PET-OMAD-S (machine-learned potential) gives TaSiC₂ (P3m1) a lowest optical phonon at the zone centre (negative if imaginary) of 47.62 cm⁻¹.
DFT (PBEsol) gives fluorite-type NiSi₂ (+1.5% biaxial strain in the (001) plane) a calculated band gap of 0.00 eV.
DFT (PBE) gives Ga₄SbAs₃ (P4̄3m) a lattice constant a of 5.872 Å, a density of 5.129 g/cm³ and a mean distance to the nearest neighbour of 2.530 Å.
DFT (r2SCAN) predicts that InGaN₂ (P3m1) has a formation energy of -0.28 eV/atom.
DFT (PBE) predicts that Mg2Zn3Te5 (R3m) has a density of 4.655 g/cm³, a mean distance to the nearest neighbour of 2.705 Å, a lattice constant a of 4.452 Å, a lattice constant c of 55.05 Å and a mean distance from the Te site to its 4 nearest neighbours of 2.736 Å.
DFT (PBEsol) predicts that Sn₄As₃ (R3̄m) (+3.6% uniaxial strain along [1-100]) has an energy relative to the unstrained cell of 6.799 meV/atom and a uniaxial stress, positive in tension of 2.414 GPa.
DFT (LDA) gives ScGa₂AlN₄ (P4̄2m) a calculated smallest direct gap of 2.927 eV.
HSEsol predicts that Y₄In₄AlGaN₁₀ (Pm) has a calculated band gap of 2.49 eV.
DFT (LDA) gives spinel CdAl₂O₄ (-1.6% uniaxial strain along [001]) a volume of 10.2 Å³/atom.
PET-OMAD-S (machine-learned potential) gives PbTa₂O₆ (Pnma) (-0.8% uniaxial strain along [001]) a volume of 13.3 Å³/atom.
PBEsol+D4 predicts that tetragonal SrC₂ (-3% uniaxial strain along [110]) (remark: without LO-TO splitting) has a highest zone-center phonon frequency of 1866 cm-1. In experiments on unstrained SrC2 (I4/mmm), the highest zone-centre phonon is 1850 cm⁻¹ (powder).
DFT (r2SCAN) gives Cd₃SSe₂ (Cm) a calculated band gap of 1.04 eV.